Compound & Space group & Case & Method & Computed smallest direct gap [eV] & lab value \\
\hline
MoO3 & - & two-dimensional (2D) nanosheet, biaxial in-plane strain ε = +2% & HSE06@PBE & 4.709 & - \\
ZrHfGe2O8 & Pmmm, #47 & ε_biax = +2% in the (001) plane & r2SCAN0 & 3.319 & - \\
AlGaN2 & Pmn2_1, #31 & - & B3LYP+D3(BJ)-ATM & 4.344 & - \\
MgZnO2 & R3m & -2% biaxial strain in the (10-10) plane & PBE0@PBE & 4.097 & MgZnO2 (alloy, P63mc): band gap = 4.5 eV (film) \\
defect chalcopyrite Ga2ZnS4 & - & - & DFT-PBE & 2.177 & - \\
PbSrZr2O6 & Cmmm & - & DFT (r2SCAN) & 3.565 & - \\
cubic BaTiO3 & Pm-3m & - & GW (G0W0 from LDA) & 3.193 & band gap = 3.41 eV (thermal gap from high-temperature equilibrium conductivity (above 600 C), conductivity minimum vs PO2) \\
SnCdO2 & P4/nmm, #129 & - & HSE06@PBE & 1.734 & - \\
chlorargyrite (AgCl) & - & +4.5% [001]/[110] shear strain & r2SCAN+rVV10 & 3.573 & unstrained AgCl (Fm-3m): smallest direct gap = 5.1 eV (roughly, at an unstated temperature, from the absorption edge) \\
AlGaInAs3 & Cm, #8 & -1% uniaxial strain parallel to [001] & DFT-PBEsol & 0.556 & - \\
Al2InAsSb2 & Cm, #8 & - & GW (G0W0 from LDA) & 0.981 & - \\
CdSiMoO6 & P312, #149 & +2.4% uniaxial strain parallel to [1-100] & HSE06@PBE & 3.917 & - \\
K2CaC2O6 & R-3m & +1.5% uniaxial strain along [1-100] & HSE06@PBE & 6.421 & - \\
Si & C2/m, #12 & +3.6% uniaxial strain parallel to [100] & PBE0@PBE & 1.749 & unstrained Si (phase not stated): smallest direct gap = 3.4 eV (4.2 K, at the Γ point) \\
cubic AlLaO3 & Pm-3m, #221 & [110] axis strained by +2%, remaining dimensions unchanged & GW (G0W0 from PBE) & 4.729 & unstrained AlLaO3 (perovskite, R-3c): band gap = 5.6 eV \\
TeO2 & Pmc2_1, #26 & - & r2SCAN+rVV10 & 3.485 & TeO2 (alpha-TeO2 (paratellurite), P41212): smallest direct gap = 3.79 eV (powder, diffuse reflectance spectroscopy) \\